Calculated properties

crystal, symmetry, functional, result, experimental value
SrIr2B2, Fddd, GGA-PBE, bulk modulus 167 GPa, -
tetragonal Mn₂TlAsTe, P4/mmm, r2SCAN+rVV10, largest atomic moment 3.99 μB; magnetisation 0.00 T; lead of parallel spins over the best other order -343 meV per magnetic atom, -
RbBa2Nb3O10, Amm2, r²SCAN, formation energy -3.00 eV per atom, -
monoclinic CoTeO₄, P2₁/c, r2SCAN+U+rVV10, theoretical band gap 1.23 eV, "band gap 2.42 eV (dirutile-type monoclinic, optical absorption spectroscopy)"